DFT results

Compound & Space group & System & lab value & Method & Remark & Result \\
\hline
Tl2Ga2Se3Te & P3m1 & Mg substituting for Tl (next to 3 Te and 1 Tl), 25% Mg & - & r2SCAN+D3(BJ) & doubtful & net spin moment of the cell 0.234 μB; largest spin moment on one atom 0.067 μB \\
δ-Ni2Al3 & - & (0001)-oriented surface, 14.6 Å film & - & DFT (LDA) & doubtful: it includes the strain energy of another functional's geometry & surface energy 1.93 J/m² \\
CsCl-type AlRu & - & - & volume 13.39 Å³/atom (diffraction) & DFT (r2SCAN) & - & volume 13.3 Å³ per atom \\
Li4NH & I41/a, No. 88 & (110)-oriented surface, 3.4 Å film & - & LAK & - & calculated smallest direct gap 1.272 eV \\
perovskite HfCaS3 & - & - & - & DFT (LDA) & doubtful: it includes the strain energy of another functional's geometry & energy of formation -1.94 eV per atom \\
ZrTi3Si4 & Pm & neutral Ti-on-Zr antisite, 32-atom cell & - & DFT-PBE & - & mean outward shift of the defect site's first shell of neighbours -0.050 Å; largest shift of a host atom 0.074 Å \\
Mg2CdZnS4 & R-3m & (11-20) surface, 3.7 Å film & - & LAK & - & ionization potential 6.68 eV \\
SnGe5N8 & Pm, No. 6 & - & - & DFT-PBEsol & - & volume 13.0 Å³ per atom \\
Pb6S5Se & P-3m1 & (10-10) surface, 3.7 Å film & - & HSE06@PBE & - & calculated band gap 1.56 eV \\
TiW6 & C2/m & (110) surface, 4.3 Å film & - & DFT (LDA) & - & calculated band gap 0.00 eV \\
SnCdPt2 & P-6m2, No. 187 & - & - & DFT-PBE & - & elastic constant C13 88.86 GPa; elastic constant C33 219.0 GPa; elastic constant C44 48.59 GPa; Poisson's ratio (Hill average) 0.392 \\
MoO3-II & P21/m & sheet, 1 layer & MoO3 (Pnma): electron affinity 6.4 eV & DFT-PBEsol & - & electron affinity 6.82 eV \\
Mg2CdHg2S2Te3 & Cm & (010) surface, 4.4 Å film & - & hybrid DFT (HSE06) & - & ionization potential 6.19 eV \\
In6P3As2Sb & P-4m2, No. 115 & neutral vacant indium site (site 2 of 3), 24-atom cell & - & DFT-PBEsol & - & mean outward shift of the defect site's first shell of neighbours -0.504 Å; largest shift of a host atom 1.154 Å \\
SnSi3 & P-4m2 & Ga substituting for Sn, 1 in 8 & - & DFT (r2SCAN) & - & lattice constant a 4.007 Å; lattice constant c 5.738 Å; mean distance from the doped site to its 4 nearest neighbours 2.406 Å; change in volume per atom -1.488 % \\
1T-HfS2 & - & two-dimensional (2D) nanosheet, 2 layers & - & rVV10 & - & mean electron mass 0.46 electron masses \\
Al3In3AsSb5 & Pmm2, No. 25 & germanium substitutional on indium (site 3 of 3), 1 in 6 & - & DFT (r2SCAN) & - & lattice constant a 4.400 Å; lattice constant b 4.491 Å; lattice constant c 18.68 Å; mean distance from the doped site to its 4 nearest neighbours 2.649 Å; change in volume per atom -0.708 % \\
cubic CsO4Cl & - & (110)-oriented surface, 11.4 Å film & - & PBE0@PBE & doubtful: the cells may differ in a second way, such as a distortion that only some of them made, so their differences needn't come from the stated change & electron affinity 0.95 eV \\
WC-type TaC & - & (11-20)-oriented surface, 6.1 Å film & TaC (phase not stated): mean surface energy 1.29 J/m² (1373 K) & DFT-PBE & - & surface energy 2.49 J/m² \\
Bi2S3 & R-3m & sheet, 1 layer & - & PET-OMat-S+D3(BJ) (machine-learned potential) & - & cleavage energy 0.32 J/m² \\
WZr4C5 & R-3m, No. 166 & neutral vacant carbon site (site 2 of 3), 30-atom cell, from the pure elements & - & PET-OMat-S (machine-learned potential) & - & defect formation energy 1.12 eV \\
AlGa4InN6 & P3m1, No. 156 & carbon substitutional on nitrogen (site 5 of 6), 1 in 24 & - & DFT-PBE & doubtful & net spin moment of the cell 0.234 μB; largest spin moment on one atom 0.072 μB \\
Si4Ge3C & P-43m, No. 215 & neutral oxygen interstitial, 32-atom cell & - & PW91 & - & density of states within about 0.4 eV of the Fermi level 0.055 states/eV per atom \\
W2Mo2Se5Te3 & P3m1 & neutral Cu interstitial, 36-atom cell & - & rev-vdW-DF2 & - & largest shift of a host atom 0.179 Å \\